DFT results

Q: What does HSE give for BeB2C2 (#26)?
A: The calculated minimum direct band gap is 1.90 eV.

Q: What does r²SCAN give for BaGeO2(SO4) (#4)?
A: The calculated minimum direct band gap is 3.77 eV.

Task: estimate the r²SCAN+U result for Sr2NiO3 (#71).
Answer: calculated minimum direct band gap 1.40 eV

Task: estimate the HSE06+D3 result for Ag2RhSiSe5 (#11).
Answer: calculated minimum direct band gap 1.60 eV and calculated density 6.18 g/cc

Task: estimate the HSE result for Fr2Nd2MgCdPo6 (Amm2) (remark: 4f levels left out).
Answer: calculated minimum direct band gap 1.78 eV and calculated electronic band gap Eg with SOC included 1.09 eV

Task: estimate the r²SCAN+rVV10 result for Bi2CrSbS6 (#31).
Answer: calculated minimum direct band gap 1.28 eV

Q: What does r²SCAN+U+rVV10 give for MnInO(AsO4) (P21/c)?
A: The calculated minimum direct band gap is 1.71 eV.

Task: estimate the HSE result for Y3SiN4F (#186).
Answer: calculated minimum direct band gap 3.33 eV

Q: What does GGA-PBEsol give for SrC2 (C2/m)?
A: The calculated minimum direct band gap is 0.51 eV.

Q: What does HSE give for LiHfPtAl (#216)?
A: The calculated minimum direct band gap is 2.57 eV and the calculated electronic band gap Eg with SOC included is 1.81 eV.

In experiments on SiO2 (P42/mnm), the optical gap is 8.75 eV (single crystal, 290 K, optical absorption threshold). In experiments on SiO2 (hexagonal), the density is 2650 kg/m³ (298 K).
Task: estimate the PBE0 result for keatite (SiO2).
Answer: calculated minimum direct band gap 8.33 eV, calculated density 2.34 g/cc and decomposition energy (negative if stable) 10 meV/atom

Task: estimate the HSE result for NaSrMgBiSe (#129).
Answer: calculated minimum direct band gap 1.38 eV

Q: What does HSE give for MgSiF6 (#148)?
A: The calculated minimum direct band gap is 10.41 eV.

In experiments on Mn2O3 (ζ, perovskite, P-1), the band gap is 0.45 eV (direct).
Task: estimate the r²SCAN+U result for Mn2O3 (#15).
Answer: calculated minimum direct band gap 0.94 eV

Q: What does r²SCAN give for Ag2HfGeO5 (#60)?
A: The calculated minimum direct band gap is 1.54 eV.

Q: What does r²SCAN+U+rVV10 give for MgCrC2O6 (#15)?
A: The calculated minimum direct band gap is 2.90 eV.